First-principles data

tungstia (space group Cmcm, no. 63), +3% shear strain between [001] and [100]
functional: PBE
remark: without LO-TO splitting
top zone-centre optical mode: 968 1/cm

LiBTe2 (space group R3m, no. 160)
functional: r2SCAN
cell volume per atom: 23.6 Å3/atom

zirconium(IV) selenide, isolated sheet, +1.2% uniaxial strain along a shortest lattice vector
functional: PBE
lowest zone-centre optic mode frequency (negative when imaginary): 93.62 1/cm

In4AlBAs6 (space group C222, no. 21)
functional: PBE
heat of formation: -0.13 eV per atom

CsCuO (space group Cmcm, no. 63)
functional: PBEsol
remark: doubtful
b-axis length: 10.40 Å
measured: a = 5.899, b = 10.238, c = 5.086 Å (diffraction, on the paper's own axes)

TiSnS3Te (space group P3m1), +1% biaxial strain in the (0001) plane
functional: LAK
remark: doubtful
density of electronic states g(E) within roughly 0.2 eV on either side of the Fermi level: 0.126 states/eV per atom

NaCdP (space group P6_3mc, no. 186)
functional: PBE+D3(BJ)
calculated Eg: 0.19 eV

SnO, sheet
functional: LDA
remark: doubtful: it relaxed to a cell whose proportions differ from the given one's by over 8%
ionization potential: 5.77 eV

Sn2PtS2Se4, isolated sheet
functional: PBEsol
electron affinity (EA): 4.71 eV

LaLuNi2O6 (space group Imm2, no. 44), spins ferromagnetic
functional: PBEsol
unit-cell parameter a: 5.274 Å
b-axis length: 7.504 Å
lattice parameter c: 5.335 Å
density: 8.294 g cm⁻³
average nearest-neighbour interatomic distance: 1.987 Å

ordered Sn0.2Si0.8C (space group I-4m2, no. 119)
functional: MACE-MPA-0 (machine-learned potential)
heat of formation: -0.04 eV per atom

Li2ZrMoO4 (space group P-6m2, no. 187)
functional: PBEsol
cell volume per atom: 9.8 Å3/atom

Sb3InSe2Te4, isolated sheet, +1.5% uniaxial strain in its plane, at right angles to a shortest lattice vector
functional: LDA
remark: doubtful
electron affinity (EA): 4.81 eV

SrCu2S2 (space group I4/mmm, no. 139)
functional: AM05
remark: without LO-TO splitting
top zone-centre optical mode: 306 1/cm

zincblende Si0.5Sn0.5
functional: PBEsol
B0: 62 GPa

TaAg3 (space group Pm-3m), -1.5% uniaxial strain along [111]
functional: AM05
remark: doubtful
elastic strain energy: 1.659 meV per atom

BaSnO2S (space group P4/mmm, no. 123), at 1.5 GPa
functional: PBEsol
remark: doubtful
density of electronic states g(E) within roughly 0.2 eV on either side of the Fermi level: 0.094 states/eV per atom

Sr3V4O9 (space group C2)
functional: PBE+U
maximum local spin moment: 1.890 μ_B

CCOC (space group I4/mmm, no. 139)
functional: TPSS
remark: doubtful: it includes the strain energy of another functional's geometry
heat of formation: -2.10 eV per atom

Cd2Zn4S3Te3 (space group Cm, no. 8), +2% biaxial strain in the (001) plane
functional: PBE
elastic strain energy: 4.577 meV per atom
direction-averaged in-plane stress σip (positive for tension): 1.361 GPa

Sr2HfMnO6 (space group P4/mmm, no. 123), -3% uniaxial strain along [001]
functional: TPSS
remark: not the ground state
magnetic moment: 0.30 Bohr magnetons per atom

TcO2 (space group Fm-3m)
functional: MACE-MPA-0 (machine-learned potential)
energy relative to the P21/c phase: 304.0 meV per atom

Ge2ZnO3 (space group P4mm), on the lattice of Sn2ZnO3
functional: HSE06@PBE
calculated smallest valence-to-conduction band gap at the same k-point: 2.547 eV

RuNi2 (space group Fm-3m, no. 225)
functional: PET-OMat-S (machine-learned potential)
heat of formation: 0.77 eV per atom

4H-strontium manganese trioxide, +2.4% uniaxial strain along [1-100]
functional: PBE
remark: not the ground state
magnetic moment: 0.60 Bohr magnetons per atom

ordered In0.5Ga0.5P0.75As0.25 (space group R3m, no. 160), +3% uniaxial strain along [0001], other dimensions held
functional: r2SCAN
average nearest-neighbour interatomic distance: 2.485 Å
minimum distance from Ga to its nearest neighbors: 2.411 Å
maximum first-shell Ga–neighbour separation r_max: 2.489 Å

4H-SnS2 (space group P63mc)
functional: PBE+D3(BJ)
static εr: 15.0
measured: SnS2 (P-3m1): static permittivity 17.8 (in the basal plane, infrared reflectivity)

Sb2Se2Te, isolated sheet
functional: PBE
remark: without LO-TO splitting
top zone-centre optical mode: 190 1/cm

LiInB2C2 (space group P-3m1)
functional: LAK
calculated Eg: 0.00 eV

niobium(IV) sulfide, isolated sheet
functional: SevenNet-l3i5 (machine-learned potential)
remark: without LO-TO splitting
top zone-centre optical mode: 359 1/cm

Ge2SnSiO8 (space group Immm), -2.4% biaxial strain in the (010) plane, other dimensions held
functional: PBE0@PBE
calculated Eg: 5.24 eV

PtRuGeSi (space group Pmc21)
functional: SevenNet-0 (machine-learned potential)
lowest zone-centre optic mode frequency (negative when imaginary): 42.61 1/cm